First-principles data

DFT (PBE) predicts that Mg2HfTiO6 [Fm-3m] (remark: doubtful: it includes the strain energy of another functional's geometry) has a ΔEf of -2.63 eV atom⁻¹.
Stillinger-Weber (force field) predicts that ordered Cd₀.₅Hg₀.₅S [P3m1] (uniaxially strained by -1% along [0001]) has an elastic strain energy of 0.741 meV per atom and a tension-positive uniaxial stress of -0.947 GPa.
SevenNet-l3i5 (machine-learned potential) predicts that VNbCSi [R3m] has a V/N of 12.8 Å³ per atom.
PET-MAD-S 1.6 (machine-learned potential) predicts that TiTa₂Nb₃N₆ [Cm] has a polycrystalline shear modulus in the Voigt-Reuss-Hill approximation of 119.5 GPa and a polycrystalline Young's modulus (Hill) of 311.2 GPa.
DFT (PBE) predicts that NaSbO3 [Pm-3m] has a calculated band gap of 0.00 eV. As measured, NaSbO3 (ilmenite, R-3) has a band gap of 3.6 eV.
optB88-vdW predicts that ZnB₄Sn [Pmmm] (P = 8 GPa) has a V/N of 10.4 Å³ per atom.
SevenNet-l3i5 (machine-learned potential) gives α2-trititanium aluminide a ΔEf of -0.33 eV atom⁻¹. As measured, it has a formation enthalpy of -100.4 kJ/mol (300 K).
PBE+D3(BJ) predicts that H₂Sb₂HfO₆ [P3̄m1] (P = 6 GPa) has a V/N of 11.9 Å³ per atom.
PBE+D2 predicts that B1 aluminum nitride (+0.8% (111) biaxial strain) has a lowest optical phonon frequency at Γ (imaginary shown as negative) of 440.8 1/cm.
PET-MAD-S 1.6 (machine-learned potential) predicts that ordered Sc₀.₅In₀.₅N [P4/mmm] (uniaxial ε_[001] = +1%, ε⊥ = 0) has a lowest optical phonon frequency at Γ (imaginary shown as negative) of 167.8 1/cm.
DFT (PBE) gives TiMo₃N₄ [P3̄m1] a D_calc of 8.151 g/cm3, a ⟨dNN⟩ of 2.159 Å, a cell length a of 2.858 Å, a lattice parameter c of 11.28 Å and an average distance from the Ti site to its 6 nearest neighbors of 2.175 Å.
DFT-LDA gives HCrSe₂ [Cmcm] a ΔEf of -0.30 eV atom⁻¹.
DFT (PBEsol) gives YRu₂Ge₂ [I4/mmm] an electronic DOS in a window of about ±0.2 eV centered on the Fermi energy of 0.550 states/eV per atom.
PBE+D3 gives tellurium [Cmmm] a V/N of 31.8 Å³ per atom. Experimentally, Te (P3221) has a volume of 33.77 Å³/atom (diffraction).
DFT (PBE) predicts that ordered Cd₀.₂Zn₀.₈Se [I4̄m2] (+1.2% (001) biaxial strain) has an εzz (z normal to the (001) plane) of -1.422 %.
DFT (PBE) gives ordered Si₀.₇₅Sn₀.₂₅ [P4̄m2] (-1.6% (001) biaxial strain) a cell length a of 3.998 Å, a lattice parameter c of 5.863 Å, a D_calc of 3.597 g/cm3, a ⟨dNN⟩ of 2.438 Å, a shortest bond length from Sn to its first coordination sphere of 2.568 Å and a maximum distance from Sn to its first-shell neighbors of 2.568 Å.
DFT (PBE) gives YAlN₂ [P4̄m2] a conduction-band effective mass of 0.27 m₀.
DFT (PBEsol) predicts that IGZO [R3m] (-1.2% (0001) biaxial strain) (remark: without LO-TO splitting) has a highest phonon wavenumber at q = 0 (without LO–TO splitting) of 626 1/cm.
DFT (PBE) predicts that Sr₂ZrNbO₆ [P4/mmm] has a D_calc of 5.417 g/cm3, a ⟨dNN⟩ of 2.210 Å, a cell length a of 5.823 Å, a lattice parameter c of 4.116 Å and an average distance from the Nb site to its 6 nearest neighbors of 2.033 Å.
DFT (PBEsol) predicts that NaVS₂ [P3̄m1] has an electronic DOS in a window of about ±0.2 eV centered on the Fermi energy of 1.056 states/eV per atom, a mean Fermi velocity ⟨vF⟩ of 0.863 10⁵ m/s, a near-EF spin polarization of 98.05 %, a highest spin magnetic moment among all atomic sites of 1.796 μB and a ΔE (vs. R3m phase) of -9.19 meV per atom.
DFT (PBEsol) predicts that CsCd4P3 [R-3m] has a polycrystalline shear modulus in the Voigt-Reuss-Hill approximation of 23.15 GPa, a polycrystalline Young's modulus (Hill) of 59.25 GPa, a stiffness matrix element C11 of 87.11 GPa, a stiffness matrix element C12 of 37.61 GPa, a stiffness matrix element C13 of 23.74 GPa and a stiffness matrix element C33 of 66.54 GPa.
HSE06@PBE predicts that a 2D slab of Ga₄N₃Cl₃ (remark: doubtful) has a VBM depth below vacuum of 7.47 eV.
DFT (PBE) predicts that Mg₆STe₅ [Cm] has an average distance from the Mg site to its 4 nearest neighbors of 2.762 Å.
DFT (PBEsol) predicts that MoRe₂O₉ [P4/mmm] has a D_calc of 6.307 g/cm3, a ⟨dNN⟩ of 1.877 Å, a cell length a of 3.772 Å, a lattice parameter c of 11.33 Å and an average distance from the Mo site to its 6 nearest neighbors of 1.897 Å.
DFT (PBEsol) gives SrY₂CoO₅ [Immm] (+2.4% (001) biaxial strain) (remark: doubtful: the k-mesh, or the interpolation on it, may be too coarse) a net magnetic moment μ of 0.24 μ_B/atom.
PBE+D3 gives CsNaH₂O₂ [Pm] a V/N of 18.4 Å³ per atom.
PET-OMat-S (machine-learned potential) gives AgNiAsI [R3m] a lowest optical phonon frequency at Γ (imaginary shown as negative) of 53.26 1/cm.
PBE+D2 predicts that AgLiCl₂ [R3̄m] (uniaxially strained by -0.5% along [0001]) has a calculated band gap of 2.62 eV.
DFT (PBE) predicts that Li₂BiNbO₆ [R3̄] has a ΔEf of -1.89 eV atom⁻¹.
PBE+D3(BJ) predicts that InAgBrI [P3m1] has a calculated band gap of 0.23 eV.
r2SCAN meta-GGA gives ordered Hf₀.₅Zr₀.₅O₂ [Cmmm] (remark: doubtful: it includes the strain energy of another functional's geometry) a ΔE (vs. Pmmn phase) of 11.57 meV per atom.
r2SCAN meta-GGA gives AlB2-type erbium disilicide ((0001)-plane biaxial strain: -3%, cell clamped out of plane) a highest spin magnetic moment among all atomic sites of 2.722 μB.